First-principles data

Q: What does SevenNet-l3i5 (machine-learned potential) give for CsLaS₂ (space group P6₃/mmc) (at the lattice parameters of CsTbS₂) (remark: without LO-TO splitting)?
A: The maximum zone-center phonon frequency (no LO-TO splitting) is 272 cm⁻¹.

Task: estimate the HSE06+D3(BJ) result for Ca2GeI6 (space group R-3m) (remark: without LO-TO splitting).
Answer: maximum zone-center phonon frequency (no LO-TO splitting) 247 cm⁻¹

Q: What does DFT-r2SCAN give for layered lithium niobite (+1% (101̄0) biaxial strain) (remark: without LO-TO splitting)?
A: The maximum zone-center phonon frequency (no LO-TO splitting) is 707 cm⁻¹.

Task: estimate the DFT-r2SCAN result for Sr₂CdBi₂ (space group Cmc2₁) (remark: without LO-TO splitting).
Answer: maximum zone-center phonon frequency (no LO-TO splitting) 144 cm⁻¹

Q: What does EAM (force field) give for Co2PtNi2 (space group C2/m) (remark: without LO-TO splitting)?
A: The maximum zone-center phonon frequency (no LO-TO splitting) is 282 cm⁻¹.

Task: estimate the rVV10 result for PbGe2Br6 (space group C2/m) (remark: without LO-TO splitting).
Answer: maximum zone-center phonon frequency (no LO-TO splitting) 167 cm⁻¹

Q: What does DFT-PBEsol give for Ca3Zn2Ga (space group P4/mmm) (-1% biaxial strain in the (100) plane) (remark: without LO-TO splitting)?
A: The maximum zone-center phonon frequency (no LO-TO splitting) is 182 cm⁻¹.

Task: estimate the DFT-r2SCAN result for ordered W₁.₅Mo₀.₅SiC₃ (space group P3m1) (remark: without LO-TO splitting).
Answer: maximum zone-center phonon frequency (no LO-TO splitting) 777 cm⁻¹

In experiments on ZrSiO4 (I41/a), the highest zone-centre phonon is 887 cm⁻¹ (298 K, Raman).
Q: What does DFT-PBEsol give for scheelite-type zirconium silicate (remark: without LO-TO splitting)?
A: The maximum zone-center phonon frequency (no LO-TO splitting) is 869 cm⁻¹.

Q: What does DFT-PBEsol give for TaCuNi (space group P6₃/mmc) (remark: without LO-TO splitting)?
A: The maximum zone-center phonon frequency (no LO-TO splitting) is 245 cm⁻¹.

Task: estimate the r2SCAN+D3(BJ) result for CuC₂NH₂Br (space group P1̄) (+2.4% (010) biaxial strain) (remark: without LO-TO splitting).
Answer: maximum zone-center phonon frequency (no LO-TO splitting) 3190 cm⁻¹

Q: What does DFT-r2SCAN give for Rb2ZnO2 (space group Ibam) (on the lattice of K2ZnO2) (remark: without LO-TO splitting)?
A: The maximum zone-center phonon frequency (no LO-TO splitting) is 532 cm⁻¹.

Q: What does PET-OMAD-S (machine-learned potential) give for CoGe (space group Pnma) (-3% biaxial strain in the (010) plane, other dimensions held) (remark: without LO-TO splitting)?
A: The maximum zone-center phonon frequency (no LO-TO splitting) is 340 cm⁻¹.

Q: What does DFT-r2SCAN give for Cu₂ZnBr₄ (space group P4̄2m) (external pressure of 3 GPa) (remark: without LO-TO splitting)?
A: The maximum zone-center phonon frequency (no LO-TO splitting) is 224 cm⁻¹.

Q: What does DFT-PBEsol give for VCrIr₃Ni₃ (space group P6̄m2) (remark: without LO-TO splitting)?
A: The maximum zone-center phonon frequency (no LO-TO splitting) is 274 cm⁻¹.

Q: What does MACE-MPA-0 (machine-learned potential) give for BaLaMg₂ (space group P4/mmm) (remark: without LO-TO splitting)?
A: The maximum zone-center phonon frequency (no LO-TO splitting) is 183 cm⁻¹.

Task: estimate the PET-MAD-S 1.6 (machine-learned potential) result for Y₂Zn₆Ga (space group P3̄m1) (remark: without LO-TO splitting).
Answer: maximum zone-center phonon frequency (no LO-TO splitting) 203 cm⁻¹

Q: What does DFT-HSE06 give for KSrNb₂O₆ (space group P4/mmm) (remark: without LO-TO splitting)?
A: The maximum zone-center phonon frequency (no LO-TO splitting) is 755 cm⁻¹.

Q: What does DFT-r2SCAN give for ordered Hg₀.₄Zn₀.₆Se (space group R3m) (remark: without LO-TO splitting)?
A: The maximum zone-center phonon frequency (no LO-TO splitting) is 231 cm⁻¹.

Q: What does DFT-PBEsol give for L21 Co₂FeAl (+1.5% uniaxial deformation along [111]) (remark: without LO-TO splitting)?
A: The maximum zone-center phonon frequency (no LO-TO splitting) is 362 cm⁻¹.

Task: estimate the DFT-r2SCAN result for monoclinic Cu₂SiS₃ (remark: without LO-TO splitting).
Answer: maximum zone-center phonon frequency (no LO-TO splitting) 553 cm⁻¹

Q: What does DFT-PBEsol give for Sb3AlN3P (space group P3m1) (remark: without LO-TO splitting)?
A: The maximum zone-center phonon frequency (no LO-TO splitting) is 649 cm⁻¹.

Task: estimate the DFT-r2SCAN result for GaAl₂BN₄ (space group I4̄) (external pressure of 8 GPa) (remark: without LO-TO splitting).
Answer: maximum zone-center phonon frequency (no LO-TO splitting) 842 cm⁻¹

Task: estimate the MACE-MPA-0 (machine-learned potential) result for TiMnRhGe (space group F-43m) (+1.6% biaxial strain in the (001) plane, other dimensions held) (remark: without LO-TO splitting).
Answer: maximum zone-center phonon frequency (no LO-TO splitting) 228 cm⁻¹

Q: What does WC give for TaAu (space group P4/mmm) (remark: without LO-TO splitting)?
A: The maximum zone-center phonon frequency (no LO-TO splitting) is 158 cm⁻¹.

Task: estimate the r2SCAN+rVV10 result for ordered MoS₀.₂₅Te₁.₇₅ (space group P3m1) (-3% uniaxial deformation along [0001]) (remark: without LO-TO splitting).
Answer: maximum zone-center phonon frequency (no LO-TO splitting) 374 cm⁻¹

Task: estimate the PET-OMAD-S (machine-learned potential) result for Ti2VMoN4 (space group P-6m2) (remark: without LO-TO splitting).
Answer: maximum zone-center phonon frequency (no LO-TO splitting) 645 cm⁻¹

Task: estimate the PET-MAD-S 1.6 (machine-learned potential) result for Li₂MgCdBiSb (space group Pmm2) (+5.4% shear, axes [001] and [100]) (remark: without LO-TO splitting).
Answer: maximum zone-center phonon frequency (no LO-TO splitting) 312 cm⁻¹

Task: estimate the PET-OMat-S (machine-learned potential) result for V₃Au₂ (space group I4/mmm) (remark: without LO-TO splitting).
Answer: maximum zone-center phonon frequency (no LO-TO splitting) 306 cm⁻¹

Q: What does DFT-PBEsol give for Ca₂Ag₂SeTeF₂ (space group P4mm) (remark: without LO-TO splitting)?
A: The maximum zone-center phonon frequency (no LO-TO splitting) is 284 cm⁻¹.

In experiments on unstrained InP (zinc blende (B3), F-43m), the highest zone-centre phonon is 306.9 cm⁻¹ (confocal micro-Raman).
Q: What does GFN1-xTB (tight binding) give for NaCl-type indium phosphide (-0.5% (110) biaxial strain) (remark: without LO-TO splitting)?
A: The maximum zone-center phonon frequency (no LO-TO splitting) is 248 cm⁻¹.

Task: estimate the DFT-r2SCAN result for KLaSe2 (space group R-3m) (remark: without LO-TO splitting).
Answer: maximum zone-center phonon frequency (no LO-TO splitting) 170 cm⁻¹